Computed values

Crystal	Symmetry	System	measured	Theory	Remark	Result
YScCu (110) surface	#107	t_film = 7.0 Å	-	SOGGA	-	work function 3.06 eV
Zr3NiIrPdAl3	#174	-	-	TM	-	reflectance at 589 nm 61.00 %; refractive index at 589 nm 3.643; extinction coefficient at 589 nm 3.976; refractive index at 193 nm 1.369; extinction coefficient at 193 nm 2.004
Al2PBi	#122	Te at the P position, on 1 of 8 sublattice sites	-	DFT-HSE06	-	substitution energy 1.38 eV
Ca5AuZn4 (110) surface	#123	t_film = 7.6 Å	-	DFT-PBEsol	-	surface energy 0.77 J/m²
gamma-TeO2 (100) surface	#19	t_film = 10.7 Å	bulk TeO2 (alpha-TeO2 (paratellurite), P41212): smallest direct gap 3.79 eV (powder, diffuse reflectance spectroscopy)	DFT-HSE06	-	calculated smallest direct gap 4.059 eV
CaIrSn (10-10) surface	#189	t_film = 12.4 Å	-	DFT-PBEsol	doubtful	density of states within about 0.2 eV of the Fermi level 0.482 states/eV per atom
TiVAs (101) surface	#129	t_film = 9.5 Å	-	PBEsol+DMFT	-	largest lasting moment of a d shell in the paramagnet 0.621 μB; largest instantaneous moment of a d shell 2.046 μB; mass enhancement of the quasiparticles 1.404
Y3AlC3	Pmma	Sn substituting for Al, 1 in 4	-	r2SCAN+SOC	-	density of states within about 0.4 eV of the Fermi level 0.288 states/eV per atom
wolframite-type ScTaO4	P2/c	-	-	DFT-PBEsol	-	onset of strong absorption (10 per μm) 4.386 eV; reflectance at 589 nm 17.19 %; refractive index at 589 nm 2.416; extinction coefficient at 589 nm 0.000; refractive index at 193 nm 2.009; extinction coefficient at 193 nm 1.653
YIr2Si2	#67	Zr at the Y position, on 1 of 6 sublattice sites	-	DFT-r2SCAN	-	density of states within about 0.4 eV of the Fermi level 0.415 states/eV per atom
Ba3Al2Sn2	-	thin film exposing the (100) face, approx. thickness 11 Å, Ga instead of the outermost Al	-	DFT-PBEsol	-	work function 3.11 eV
Zr6CoGa2	P-62m	Ta substituting for Zr (14-fold site), 5.56% Ta	-	DFT-r2SCAN	-	lattice constant a 7.792 Å; lattice constant c 3.356 Å; mean distance from the doped site to its 2 nearest neighbours 2.471 Å; change in volume per atom -0.997 %